Calculations on B2Al4NAs5 in #156 with PBE (remark: doubtful: it includes the strain energy of another functional's geometry) yield a formation energy per atom of 0.1 eV per atom.

With PBE, we obtain for a sheet of BiScSTe2 (+1% biaxial strain in its plane) (remark: doubtful) an electron affinity χ of 5.1 eV.

Calculations on Cs2PbF6 in Fm-3m (on the lattice of Cs2GeF6) with PBE yield a ν (Hill average) of 0.370, a longitudinal sound velocity v_l (polycrystalline) of 2.280 km/s, a polycrystalline transverse sound velocity of 1.036 km/s and an elastic-constant Debye temperature T_D of 125.2 K.

Calculations on WRuN in #129 (+1.2% uniaxial deformation along [100]) with PET-OMat-S (machine-learned potential) yield an average volume per atom of 12 Å³/atom.

With PET-OMat-S (machine-learned potential), we obtain for SnPbSi6 in R3m an average volume per atom of 24 Å³/atom.

Calculations on InGaAsP in #156 with PBE yield a formation energy per atom of -0.3 eV per atom.

In the lab, unstrained AlSb (F-43m) shows a smallest direct gap of 2.27 eV (300 K). With r2SCAN, we obtain for wurtzite AlSb ((0001) biaxial strain, ε_∥ = +2.4%, ε_⊥ = 0) a calculated smallest direct gap of 1.072 eV.

In experiments on Sb2S3 (orthorhombic stibnite, Pnma), the band gap is 1.7 eV (single crystal, optical absorption). Calculations on Sb2S3 in #12 with PBE0@PBE yield a calculated energy gap of 2.0 eV.

With MACE-MPA-0 (machine-learned potential), we obtain for BaSrTi2O6 in #44 (ε_biax = -0.75% in the (001) plane) an average volume per atom of 13 Å³/atom.

Calculations on VW2Si6 in #12 with r2SCAN yield a density of states N(E) averaged over approximately E_F ± 0.2 eV of 0.291 states/eV per atom.

With PBE, we obtain for Ba2ScTaO6 in P4/mmm (P4/mmm order with 33% unlike pairs) (remark: doubtful: it includes the strain energy of another functional's geometry) a relative energy vs. Pmm2 ordering of 0.354 meV per atom.

Calculations on CdZn3S2Te2 in #38 (Imm2 atomic arrangement) with PBEsol yield a calculated density of 5.266 g/cm3, a nearest-neighbor distance averaged over all atoms of 2.455 Å, a length of lattice vector a of 4.099 Å, a lattice constant b of 8.314 Å and a c-axis length of 11.62 Å.

With PBEsol, we obtain for LaRu2P2 in #139 a density of states N(E) averaged over approximately E_F ± 0.2 eV of 0.489 states/eV per atom.

Calculations on CuIn4 in #139 with revPBE (remark: doubtful: it includes the strain energy of another functional's geometry) yield a formation energy per atom of 0.1 eV per atom.

Calculations on ordered Ge0.25Sn0.375Si0.375 in #160 with SCAN yield a DOS(E_F) of 0.022 states/eV per atom.

Calculations on In2Ga5AlN8 in #8 (ε_biax = +3% in the (100) plane) with HSE06@PBE yield a calculated energy gap of 2.2 eV.

With revPBE, we obtain for PbZn2SSe2 in #164 a density of states N(E) averaged over approximately E_F ± 0.2 eV of 0.053 states/eV per atom.

Calculations on BaSr2Ti3O9 in #123 ((001) biaxial strain, ε_∥ = +1.6%, ε_⊥ = 0) with rigid-ion Morse (force field) yield an energy relative to the unstrained structure of 6.936 meV per atom and an average in-plane stress (tensile positive) of 5.396 GPa.

With PBE+U, we obtain for KCr2O4 in #62 an average volume per atom of 11 Å³/atom.

With PBE, we obtain for HgMgS2 in P3m1 (-2% uniaxial strain along [0001]) a calculated smallest direct gap of 0.767 eV.

With PBE, we obtain for Ba2SnTiO6 in Fm-3m a formation energy per atom of -2.6 eV per atom.

Calculations on GaYO3 in P3m1 with MACE-MPA-0+D3(BJ) (machine-learned potential) (remark: without LO-TO splitting) yield a top zone-centre optical mode of 658 cm^-1.

Calculations on beta-H2CdO2 (ε_biax = -2.4% in the (0001) plane) with LDA yield a minimum optical phonon frequency ω_min at the Γ point (imaginary modes negative) of 236.5 cm^-1.

Calculations on TiTaNbC3 in #164 (P-3m1 atomic arrangement with 33% mixed pairs) with PET-OMat-S (machine-learned potential) yield a bulk modulus B of 281 GPa.